Simulation summary

At the SCAN+rVV10 level, tetragonal ZrPtGe2 in P4/nmm shows a cell volume per atom of 16.8 Å³/atom. According to PET-OMat-S (machine-learned potential), hexagonal Ti2SnP in P63/mmc has a cell volume per atom of 18.1 Å³/atom. According to PBEsol, tetragonal Ce2Co2PbGeH2 in P4mm has a cell volume per atom of 15.4 Å³/atom. At the r2SCAN+D4 level, hexagonal silicon(IV) oxide (SiO2) in P6322 (-1.6% uniaxial strain along [0001]) shows a cell volume per atom of 15.5 Å³/atom. When unstrained SiO2 (P3221) is measured, the volume is 13.03 Å³/atom (diffraction). According to EAM (force field), tetragonal TiNi4Pt5 in P4/mmm has a cell volume per atom of 13.3 Å³/atom. According to r2SCAN, trigonal MgHg2SSe2 in P3m1 has a cell volume per atom of 21.9 Å³/atom. According to PET-OMat-S (machine-learned potential), rhombohedral Fe2NiB3 in R32 has a cell volume per atom of 8.4 Å³/atom. At the HSE06 level, orthorhombic Cu3W13 in Amm2 shows a cell volume per atom of 15.3 Å³/atom. At the PBEsol level, NaTbO2 in R-3m shows a cell volume per atom of 13.9 Å³/atom. At the SevenNet-l3i5 (machine-learned potential) level, tetragonal Mn2InGa in P4/mmm shows a cell volume per atom of 15.4 Å³/atom. At the PET-OMat-S (machine-learned potential) level, rhombohedral BaSrNi6 in R-3m (at 2 GPa) shows a cell volume per atom of 18.4 Å³/atom. At the PBEsol level, hexagonal Hg2NCl in P63/mmc shows a cell volume per atom of 26.0 Å³/atom. According to BEEF-vdW, MoPdPt in Cmmm has a cell volume per atom of 15.6 Å³/atom. At the SevenNet-0+D3(BJ) (machine-learned potential) level, triclinic C4H20Cl6Ir2O6 in P-1 (-0.8% biaxial strain in the (001) plane) shows a cell volume per atom of 11.0 Å³/atom. According to r2SCAN, orthorhombic Pd4Cu3Ag2 in Immm has a cell volume per atom of 14.4 Å³/atom. At the PBEsol level, monoclinic calcium dicarbide-II shows a cell volume per atom of 15.5 Å³/atom. As measured, CaC2 (P-1) has a volume of 16.32 Å³/atom (diffraction). According to r2SCAN+rVV10, rhombohedral Sr2SBr2 in R-3m has a cell volume per atom of 32.6 Å³/atom. According to vdW-DF-cx, rhombohedral HgAlSbSe in R3m has a cell volume per atom of 29.5 Å³/atom. At the r2SCAN level, orthorhombic CdZn4S3Te2 in Imm2 shows a cell volume per atom of 24.0 Å³/atom. According to SevenNet-l3i5 (machine-learned potential), Sc2AlCo3 in R-3m has a cell volume per atom of 14.3 Å³/atom. At the HSE06+D3 level, trigonal HfSn2SSe5 in P3m1 (-0.75% uniaxial strain along [1-100]) shows a cell volume per atom of 25.8 Å³/atom. At the PBEsol+D3(BJ) level, tetragonal Hg2SiTe4 in I-42m shows a cell volume per atom of 31.2 Å³/atom. According to r2SCAN+D3(BJ), triclinic C6H16CoN10O8 in P-1 has a cell volume per atom of 8.4 Å³/atom. In experiments on it, the volume is 8.76 Å³/atom (193 K, diffraction). According to EAM (force field), monoclinic Ti4Mo3 in Cm (at 5 GPa) has a cell volume per atom of 16.1 Å³/atom.